{"formula": "ZrHfBe10", "sg": "P6/mmm", "xc": "r2SCAN", "theoretical band gap [eV]": 0.00}
{"formula": "Al2GaInAs2Sb2", "sg": "Pm", "xc": "HSE06", "remark": "doubtful: the step to a band edge, which was taken from another method's bands, may not hold here", "theoretical band gap [eV]": 0.00}
{"formula": "Sn2PbSeTe2", "sg": "P3m1", "case": "(11-20) surface, 6.6 Å film", "xc": "RPBE", "theoretical band gap [eV]": 0.37}
{"formula": "Co2GeSi", "sg": "P2_1", "case": "(100) surface plane, 8.9 Å film", "xc": "PBE", "theoretical band gap [eV]": 0.00}
{"formula": "CrKAs2S7", "sg": "C2", "xc": "r2SCAN", "theoretical band gap [eV]": 1.22}
{"formula": "LiZn3", "sg": "P63/mmc", "case": "(0001) surface, 8.7 Å film", "xc": "r2SCAN", "theoretical band gap [eV]": 0.00}
{"formula": "Ge3Sn", "sg": "C2/m", "case": "(110) surface plane, 4.0 Å film, hydrogen-capped", "xc": "r2SCAN", "theoretical band gap [eV]": 2.49}
{"formula": "orthorhombic tin selenide", "sg": "Pnma", "experiment": "band gap 0.9 eV (Pnma, indirect)", "xc": "LDA", "theoretical band gap [eV]": 0.45}
{"formula": "PbSb2O6-type CaSb2O6", "sg": "P-31m", "case": "(11-20) surface, 10.6 Å film", "experiment": "bulk CaSb2O6 (layered structure, P-31m): band gap 3.6 eV", "xc": "HSE06", "theoretical band gap [eV]": 3.58}
{"formula": "Hf3ZrO8", "sg": "C222", "xc": "PBE", "theoretical band gap [eV]": 4.24}
{"formula": "InAl2N3", "sg": "Cmc21", "xc": "PBE0@PBE", "theoretical band gap [eV]": 4.14}
{"formula": "wurtzite zinc telluride", "case": "(11-20) surface plane, 6.4 Å film", "experiment": "ZnTe (P63mc): optical gap 3.13 eV (nanostructure, 1.5 nm, (11-20) face, UV-Vis absorption)", "xc": "HSE06@PBE", "theoretical band gap [eV]": 2.69}